Computed values

Within PBEsol, Ge5 Si7 in No. 156 is found to have an atomic volume of 21 Å^3/atom.

Within HSE06, SrCa5Ga4As8 in C2 is found to have an atomic volume of 25 Å^3/atom.

Within optB88-vdW, Au1 P1 Sr2 in No. 160 is found to have an atomic volume of 32 Å^3/atom.

Hg2 Li1 Se4 Tl1 in No. 121 was studied in HISS, where its atomic volume equals 28 Å^3/atom.

Within MACE-MPA-0+D3(BJ) (machine-learned potential), α-B (+1.2% biaxial strain in the (0001) plane) is found to have an atomic volume of 7 Å^3/atom. In the lab, unstrained B (R-3m) shows a volume of 7.32 Å³/atom (diffraction).

RbLi2ScAs2 in P-3m1 was studied in MACE-MPA-0 (machine-learned potential), where its atomic volume equals 23 Å^3/atom.

Within PBEsol, Fe3 Ge3 Hf2 Ru3 Ti1 in No. 44 is found to have an atomic volume of 14 Å^3/atom.

Within HSE06, MnCuZn6 in P4/mmm (-2% biaxial strain in the (001) plane) is found to have an atomic volume of 14 Å^3/atom.

Within r2SCAN+SOC, Bi2 Sn1 Sr2 in No. 36 is found to have an atomic volume of 37 Å^3/atom.

Within PET-MAD-S 1.6 (machine-learned potential), Al2 Bi1 In3 P4 in No. 160 is found to have an atomic volume of 26 Å^3/atom.

Within r2SCANh, Fr2 Ga2 O1 Sb2 in No. 12 is found to have an atomic volume of 32 Å^3/atom.

Within SevenNet-l3i5+D3(BJ) (machine-learned potential), Au1 C1 N1 in No. 183 is found to have an atomic volume of 17 Å^3/atom.

Within EAM (force field), Mo2 Ta3 W1 in No. 123 is found to have an atomic volume of 17 Å^3/atom.

Ni1 Pt3 Ta6 in No. 38 was studied in PET-OMat-S (machine-learned potential), where its atomic volume equals 17 Å^3/atom.

Within PET-OMat-S (machine-learned potential), kotulskite (PdTe) is found to have an atomic volume of 22 Å^3/atom. As measured, it has a volume of 21.17 Å³/atom (diffraction).

Within PET-MAD-S 1.6 (machine-learned potential), As4 Ga3 In3 P2 in No. 156 is found to have an atomic volume of 25 Å^3/atom.